First-principles data

rutile osmium(IV) oxide; revTPSS; spin moment of Os 0.00 μB
La2O2(SO4) (C2/c); BLYP; longitudinal speed of sound 5.19 km/s; transverse speed of sound 2.58 km/s; Debye temperature 351 K [experiment: Debye temperature 360 K (powder, calorimetric, common value for Y, La and Eu compounds, +/-50 K, heat-pulse calorimetry)]
lanthanum oxide bromide (P4/nmm); BLYP (remark: it relaxed far from the starting structure); lattice constant a 4.137 Å; lattice constant c 13.375 Å [experiment: a = 4.145, c = 7.359 Å (PbFCl type)]
orthorhombic zinc monoantimonide; r2SCAN+D4; calculated band gap 0.36 eV [experiment: band gap 0.56 eV]
dimercury difluoride (I4/mmm); LDA; formation energy -1.30 eV/atom [experiment: formation enthalpy -246.2 kJ/mol, or -1.276 eV/atom (298 K)]
MgNb2O6 (Pbcn); revPBE; electronic permittivity 4.80
europium (Im-3m); PBE+D3; isotropic shear modulus 9.52 GPa; isotropic Young's modulus 23.7 GPa; isotropic Poisson's ratio 0.246; elastic constant C11 19.5 GPa; elastic constant C12 13.7 GPa; elastic constant C13 13.7 GPa [experiment: Eu (bcc, Im-3m): shear modulus 7.9 GPa (300 K), Young's modulus 18.2 GPa, Poisson's ratio 0.152]
scheelite-type barium molybdate(VI); r2SCAN+D4; isotropic shear modulus 26.3 GPa; isotropic Young's modulus 69.5 GPa; isotropic Poisson's ratio 0.323; elastic constant C11 100 GPa; elastic constant C12 59.0 GPa; elastic constant C13 46.5 GPa
Os2Si3 (Pbcn); vdW-DF2; lattice constant a 11.547 Å; lattice constant b 9.185 Å; lattice constant c 5.765 Å [experiment: a = 11.094, b = 8.927, c = 5.551 Å (diffraction, on the paper's own axes)]
rock-salt EuTe (Fm-3m); RPBE; volume 36.9 Å³/atom [experiment: volume 35.68 Å³/atom (diffraction)]
ZrSi2 (Cmcm); revTPSS; formation energy -0.80 eV/atom [experiment: formation enthalpy -159 kJ/mol (C49, 298 K)]
magnetite (triiron tetraoxide); vdW-DF3-opt2; formation energy -1.42 eV/atom [experiment: formation enthalpy -1118 kJ/mol (cubic)]